DFT results

Formula  Symmetry  System  Functional  Result  observed
bismuth selenide  Pnma, #62  ε_biax = +1% in the (100) plane  PBE+D3(BJ)  lattice constant a 11.55 Å; lattice constant b 4.161 Å; lattice constant c 11.54 Å; density 7.837 g/cm³; mean distance to the nearest neighbour 2.811 Å; shortest distance from Bi to its first shell of neighbours 2.754 Å  Bi2Se3 (Pnma): a = 11.83, b = 4.09, c = 11.62 Å (diffraction, on the paper's own axes); unstrained Bi2Se3 (R-3m): density = 7500 kg/m³
GeSi7  Cm, #8  -  PBEsol  lattice constant a 12.80 Å; lattice constant b 3.860 Å; lattice constant c 6.684 Å; density 2.750 g/cm³; mean distance to the nearest neighbour 2.354 Å; β of the conventional cell 100.0 °  -
cubic perovskite CaMoO3  Pm-3m, #221  at 12 GPa  PBE  lattice constant a 3.883 Å; density 5.220 g/cm³; mean distance to the nearest neighbour 2.102 Å; shortest distance from Mo to its first shell of neighbours 1.941 Å; longest distance from Mo to its first shell of neighbours 1.941 Å; change in volume -5.491 %  CaMoO3 (perovskite type, Pnma) at ambient pressure: density = 5.171 g/cm³ (X-ray cell volume)
TiTaAl4  Amm2  +2% biaxial strain in the (010) plane  PBE  lattice constant a 4.082 Å; lattice constant b 3.872 Å; lattice constant c 12.49 Å; density 5.663 g/cm³; mean distance to the nearest neighbour 2.744 Å; shortest distance from Ta to its first shell of neighbours 2.751 Å  -
O6SbSr2V  P4/mmm, #123  -  PBEsol  lattice constant a 3.954 Å; lattice constant c 8.035 Å; density 5.867 g/cm³; mean distance to the nearest neighbour 2.121 Å  -
MgSe4SnZn  I-4, #82  -  PBEsol  lattice constant a 5.773 Å; lattice constant c 11.11 Å; density 4.701 g/cm³; mean distance to the nearest neighbour 2.484 Å  -
HfS6Sr2Zr  P-3m1, #164  at 4.5 GPa  PBEsol  lattice constant a 6.467 Å; lattice constant c 5.945 Å; density 4.914 g/cm³; mean distance to the nearest neighbour 2.637 Å; mean distance from the Hf site to its 6 nearest neighbours 2.484 Å  -
In4P3Sb  Amm2, #38  -  r2SCAN  lattice constant a 4.286 Å; lattice constant b 8.595 Å; lattice constant c 12.15 Å; density 4.999 g/cm³; mean distance to the nearest neighbour 2.593 Å  -